Simulation summary

According to HSE06, K10Zn4Ge4Se3S14 (R3m) has a cell volume per atom of 28 Å^3/atom. At the r2SCAN level, BaMnF₆ (R3̄m) shows a cell volume per atom of 14 Å^3/atom. According to PBEsol, LiTiVN₃ (Imm2) has a cell volume per atom of 9 Å^3/atom. At the r2SCAN level, Cs₂SnF₆ (cesium hexafluorostannate) (P3̄m1) shows a cell volume per atom of 19 Å^3/atom. At the r2SCAN+rVV10 level, SnSb₂Te₄ (R3m) shows a cell volume per atom of 33 Å^3/atom. Experimentally, SnSb2Te4 (R-3m) has a volume of 31.94 Å³/atom (diffraction). At the r2SCAN+rVV10 level, HgMo₃Se₆ (P6̄m2) shows a cell volume per atom of 21 Å^3/atom. At the r2SCAN+rVV10 level, TiNbTe₄ (P2/c) shows a cell volume per atom of 28 Å^3/atom. At the r2SCAN+rVV10 level, YNbO₃ (Pca2₁) shows a cell volume per atom of 13 Å^3/atom. According to r2SCAN+U, La2FeRhO6 (P21/c) has a cell volume per atom of 12 Å^3/atom. According to r2SCAN+rVV10, KMn₂HTe₂ (P4/mmm) has a cell volume per atom of 23 Å^3/atom. At the r2SCAN+rVV10 level, SrCdSi (F4̄3m) shows a cell volume per atom of 27 Å^3/atom. According to HSE06, MgZn7Se8 (F-43m) has a cell volume per atom of 24 Å^3/atom. According to r2SCAN+U, V₂W₂O₁₁ (Pnma) (NM calculation) has a cell volume per atom of 15 Å^3/atom. At the r2SCAN+rVV10 level, Ag₂Pb₂Te₃ (R3̄m) shows a cell volume per atom of 30 Å^3/atom. According to r2SCAN+rVV10, CsAg₃Hg₂SnAs₄Se₁₂ (P4̄2c) has a cell volume per atom of 31 Å^3/atom. According to r2SCAN+rVV10, ThRhPd₂ (P4/mmm) (NM calculation) has a cell volume per atom of 18 Å^3/atom. At the r2SCAN+U level, VO(AsO₄) (vanadyl arsenate) (P4/n) shows a cell volume per atom of 12 Å^3/atom. When VO(AsO4) (P21/c) is measured, the volume is 11.92 Å³/atom (298 K, diffraction). According to r2SCAN+U, InMoO₄ (Cmmm) has a cell volume per atom of 12 Å^3/atom. At the r2SCAN level, Zn₄GeAs₄ (P1) shows a cell volume per atom of 21 Å^3/atom. At the r2SCAN level, zincblende magnesium selenide (F4̄3m) shows a cell volume per atom of 26 Å^3/atom. According to HSE06+D3, wurtzite zinc telluride has a cell volume per atom of 28 Å^3/atom. In experiments on it, the volume is 27.59 Å³/atom (diffraction). At the r2SCAN level, AgMg₄ScS₆ (Fddd) shows a cell volume per atom of 18 Å^3/atom. According to r2SCAN, V₂Mo₆MnFe (R3m) has a cell volume per atom of 15 Å^3/atom. According to r2SCAN, h-magnesium oxide (P6₃/mmc) has a cell volume per atom of 11 Å^3/atom. Experimentally, MgO (Fm-3m) has a volume of 9.31 Å³/atom (296 K, diffraction).